{"compound": "monoclinic Ir4Pt2CoNiSi8", "space_group": "Cm", "method": "DFT-PBEsol", "ρ_calc [g/cm³]": 11.31, "average nearest-neighbour interatomic distance [Å]": 2.348, "lattice parameter a [Å]": 10.70, "b lattice parameter [Å]": 6.814, "c-axis lattice parameter [Å]": 8.073, "β (conventional cell) [°]": 131.5}
{"compound": "cubic Ru3HgB", "space_group": "Pm-3m", "method": "MS2", "average DOS within approximately ±0.4 eV of the Fermi level [states/eV per atom]": 0.767, "electron spin polarization in an energy window around E_F [%]": 1.97, "largest local spin magnetic moment μ_spin [Bohr magnetons]": 0.561}
{"compound": "rhombohedral GaTe", "space_group": "R3m", "system": "freestanding sheet, 2 layers", "method": "SCAN", "remark": "doubtful", "IP [eV]": 5.07, "experiment": "GaTe (C2/m): ionisation energy 4.95 eV"}
{"compound": "rhombohedral InGaZnO4", "space_group": "R3m", "method": "DFT-r2SCAN", "calculated largest E_g near the Fermi energy [eV]": 1.749, "calculated ε(lowest unoccupied) − ε(highest occupied) [eV]": 1.749, "experiment": "InGaZnO4 (R-3m): band gap 3.27 eV (powder, optical gap)"}
{"compound": "Ba3Sr2Ta2Nb2O15", "space_group": "P3m1", "method": "DFT-PBE", "calculated bandgap energy [eV]": 3.18}
{"compound": "Al2CO", "space_group": "R3m", "system": "(11-20) surface, 9.7 Å film", "method": "SevenNet-l3i5 (machine-learned potential)", "γ_surf [J/m^2]": 1.30}
{"compound": "TaAsO", "space_group": "P21/c", "method": "MACE-MPA-0 (machine-learned potential)", "average volume per atom [Å3/atom]": 15.8}
{"compound": "orthorhombic HfSiO4 (010)", "space_group": "Cmmm", "system": "13.1 Å film", "method": "DFT-PBE", "γ_surf [J/m^2]": 1.13}
{"compound": "double perovskite Cs2AgInBr6", "space_group": "Fm-3m", "system": "neutral Ag(In) center, 40-atom cell, from the pure elements", "method": "PET-OMat-S (machine-learned potential)", "E_f [eV]": 2.51}
{"compound": "tetragonal BiCuSeO", "space_group": "P4/nmm", "system": "As(Se) center, 1 in 8", "method": "DFT-r2SCAN", "lattice parameter a [Å]": 3.919, "c-axis lattice parameter [Å]": 9.074, "doped-site bond distance d_avg, averaged over the 4 nearest neighbours [Å]": 2.430, "relative change in volume per atom [%]": 0.402}
{"compound": "tetragonal CaPd2P2", "space_group": "I4/mmm", "system": "neutral V(Pd) center, 25-atom cell", "method": "vdW-DF-cx", "average DOS within approximately ±0.4 eV of the Fermi level [states/eV per atom]": 0.381}
{"compound": "triclinic InGa2Al3As6", "space_group": "P1", "system": "Si(As) center (site 4 of 6), 1 in 12", "method": "PET-OMat-S (machine-learned potential)", "energy of substitution [eV]": 1.35}
{"compound": "SnSi2Ge3", "space_group": "P3m1", "system": "neutral Sn vacancy, 24-atom cell", "method": "DFT (LDA)", "average DOS within approximately ±0.4 eV of the Fermi level [states/eV per atom]": 0.253}
{"compound": "InAlSbAs", "space_group": "P3m1", "system": "neutral In vacancy (next to 4 Sb), 36-atom cell", "method": "PBE0", "remark": "doubtful: the moment doesn't fit the electron count, so bands are partly filled on this k-mesh", "M_tot per cell [Bohr magnetons]": 1.498, "largest local spin magnetic moment μ_spin [Bohr magnetons]": 0.088}
{"compound": "triclinic ordered Hf0.25Zr0.75O2", "space_group": "P1", "method": "TPSS", "remark": "doubtful: it includes the strain energy of another functional's geometry", "heat of formation [eV/atom]": -3.54}
{"compound": "rock-salt HfC", "system": "neutral V(C) center, 32-atom cell, C-rich", "method": "PET-MAD-S 1.6 (machine-learned potential)", "E_f [eV]": 1.39}
{"compound": "orthorhombic TiAl2", "space_group": "Cmcm", "method": "DFT-PBEsol", "lattice parameter a [Å]": 3.938, "b lattice parameter [Å]": 12.84, "c-axis lattice parameter [Å]": 3.757, "ρ_calc [g/cm³]": 3.561, "average nearest-neighbour interatomic distance [Å]": 2.722, "minimum nearest-neighbour distance [Å]": 2.721, "experiment": "TiAl2 (I41/amd): density 3.512 g/cm³ (X-ray density)"}
{"compound": "FeCoNi", "space_group": "P3m1", "method": "DFT-PBE", "remark": "doubtful: it includes the strain energy of another functional's geometry", "heat of formation [eV/atom]": 0.05}
{"compound": "rhombohedral ZnCdC2O6", "space_group": "R-3", "system": "neutral V(O) center, 40-atom cell", "method": "B3LYP", "calculated largest E_g near the Fermi energy [eV]": 4.764, "calculated ε(lowest unoccupied) − ε(highest occupied) [eV]": 4.764}
{"compound": "rhombohedral InAlO3", "space_group": "R32", "method": "DFT-PBE", "c44 [GPa]": 75.58, "polycrystalline Poisson's ratio ν (Hill average)": 0.304, "polycrystalline longitudinal sound velocity [km/s]": 7.201, "shear sound speed (polycrystalline) [km/s]": 3.823, "Debye temperature from elastic constants [K]": 573.5}
{"compound": "monoclinic ZrSnSe2Te2", "space_group": "P2/m", "method": "DFT (LDA)", "average DOS within approximately ±0.2 eV of the Fermi level [states/eV per atom]": 0.401}
{"compound": "scheelite-type NaReO4", "system": "N(O) center, 12.5% N", "method": "WC", "M_tot per cell [Bohr magnetons]": 1, "largest local spin magnetic moment μ_spin [Bohr magnetons]": 0.249}
{"compound": "monoclinic Ru2CoNiAl2", "space_group": "P2/m", "method": "DFT (LDA)", "average DOS within approximately ±0.4 eV of the Fermi level [states/eV per atom]": 0.937, "largest local spin magnetic moment μ_spin [Bohr magnetons]": 0.000}
{"compound": "tetragonal CoGa2 (001)", "space_group": "P4/mmm", "system": "11.4 Å film", "method": "vdW-DF-cx", "work function φ [eV]": 4.06}